Simulation summary

We ran DFT (r2SCAN) on tetragonal LiBa2PtO6 in #123 (P4/mmm-ordered, unlike-pair fraction 67%) and found that its average volume per atom is 13 Å³/atom.
When VFeCoPd in Pmmm is calculated with DFT (PBEsol) (remark: doubtful), the average volume per atom is 12 Å³/atom.
When Nb4W5Mo in P4/mmm (-2.4% uniaxial strain along [100]) is calculated with DFT (r2SCAN), the average volume per atom is 16 Å³/atom.
We ran SOGGA on stannite Cu2CdSnS4 (ε_[110] = +0.5%, uniaxial) and found that its average volume per atom is 21 Å³/atom.
When cubic YbCu2 in #227 is calculated with DFT (r2SCAN), the average volume per atom is 16 Å³/atom. Experimentally, YbCu2 (Imma) has a volume of 18.22 Å³/atom (diffraction).
When rhombohedral Mg2RhAl3 in #166 (under 10 GPa pressure) is calculated with HSE03, the average volume per atom is 15 Å³/atom.
When trigonal ordered Sn0.8Ge0.2S0.8Se1.2 in #156 (ε_[0001] = +2.4%, uniaxial) is calculated with rev-vdW-DF2, the average volume per atom is 25 Å³/atom.
When tetragonal BaCdPt in #129 is calculated with PET-OMAD-S (machine-learned potential), the average volume per atom is 26 Å³/atom.
We ran PET-MAD-S 1.6 (machine-learned potential) on RbAg2TlSe2 in C2/m and found that its average volume per atom is 28 Å³/atom.
When MgV5O12 in C2 (+1% uniaxial strain along [100]) is calculated with DFT (PBEsol), the average volume per atom is 13 Å³/atom.
We ran BEEF-vdW on tetragonal Ni12MgSi3 in #123 and found that its average volume per atom is 11 Å³/atom.
When Si3Ge7 in I-4m2 (+2.4% uniaxial strain along [100]) is calculated with GFN1-xTB (tight binding), the average volume per atom is 24 Å³/atom.
When Ge3Bi2Te6 in R3m is calculated with r2SCAN+rVV10, the average volume per atom is 31 Å³/atom. Experimentally, Ge3Bi2Te6 (R3m) has a volume of 28.37 Å³/atom (diffraction).
We ran SevenNet-0 (machine-learned potential) on monoclinic ZnCd5Se3Te3 in #6 and found that its average volume per atom is 32 Å³/atom.
When orthorhombic TaSn2 in #70 is calculated with DFT (PBEsol), the average volume per atom is 22 Å³/atom. Experiment gives TaSn2 (Fddd) a volume of 22.04 Å³/atom (diffraction).
When rhombohedral Hf5ZrSe3 in #146 is calculated with DFT (r2SCAN), the average volume per atom is 21 Å³/atom.
When monoclinic FePd2Ni in #10 (under 8 GPa pressure) is calculated with vdW-DF-C09, the average volume per atom is 13 Å³/atom.
When tetragonal Cs2Cd2SbBi in #99 is calculated with DFT (r2SCAN), the average volume per atom is 38 Å³/atom.
We ran DFT (PBEsol) on Ta in Im-3m and found that its average volume per atom is 18 Å³/atom. Experimentally, it has a volume of 18.01 Å³/atom (diffraction).
We ran DFT (r2SCAN) on monoclinic Cd3Mg3Se2Te4 in #8 and found that its average volume per atom is 32 Å³/atom.
We ran r2SCAN+D3(BJ) on PS3F in Pc and found that its average volume per atom is 22 Å³/atom.
When orthorhombic Zr5C4O in #71 is calculated with DFT (r2SCAN), the average volume per atom is 13 Å³/atom.
When C14H12N2O4 in P-1 (-0.8% biaxial strain in the (001) plane) is calculated with HSE06+D3, the average volume per atom is 9 Å³/atom. As measured, unstrained C14H12N2O4 (P-1) has a volume of 9.58 Å³/atom (150 K, diffraction).
When trigonal Ag2AuSn in #156 is calculated with DFT (r2SCAN), the average volume per atom is 20 Å³/atom.
When monoclinic LiYBr4 in #10 (ε_[010] = +2%, uniaxial) is calculated with r2SCAN+D3(BJ), the average volume per atom is 29 Å³/atom.
We ran CHGNet 0.3.0 (machine-learned potential) on monoclinic Cu4ScInAl2S4Se4 in #5 and found that its average volume per atom is 22 Å³/atom.
When tetragonal MnSn2 in #139 is calculated with hybrid DFT (HSE06) (remark: not the ground state; doubtful: it relaxed to a cell whose proportions differ from the given one's by over 8%), the average volume per atom is 24 Å³/atom. In the lab, MnSn2 (I4/mcm) shows a volume of 19.94 Å³/atom (157 K, diffraction).
When trigonal Ga3Al5N7As in #156 is calculated with DFT (r2SCAN), the average volume per atom is 12 Å³/atom.
We ran MACE-MPA-0 (machine-learned potential) on W2C in P-31m (-2% biaxial strain in the (11-20) plane) and found that its average volume per atom is 13 Å³/atom.
When orthorhombic Ir3Co4 in #71 (under 3 GPa pressure) is calculated with SevenNet-0 (machine-learned potential), the average volume per atom is 12 Å³/atom.
When monoclinic CaCoF5 in #12 ((001) biaxial strain, ε = -1%) is calculated with DFT (r2SCAN), the average volume per atom is 14 Å³/atom.
We ran DFT (LDA) on monoclinic Rb2BaZn2S4 in #12 and found that its average volume per atom is 27 Å³/atom.